{"formula": "Ti2Nb4N3", "sg": "Cm", "xc": "r²SCAN", "room-temperature resistivity [uOhm cm]": 35}
{"formula": "Heusler ScPd2Sn", "measured": "resistivity 86.38 μΩ cm (polycrystal, 300 K, ac van der Pauw four-probe)", "xc": "r²SCAN", "room-temperature resistivity [uOhm cm]": 47}
{"formula": "tetragonal ordered Ta2Ge0.5Si0.5", "sg": "I422", "case": "constrained to the Hf4GeSi lattice", "xc": "GGA-PBEsol", "room-temperature resistivity [uOhm cm]": 80}
{"formula": "Cu3In", "sg": "Pm-3m", "case": "on the lattice of Cu3Al", "xc": "r²SCAN", "room-temperature resistivity [uOhm cm]": 3}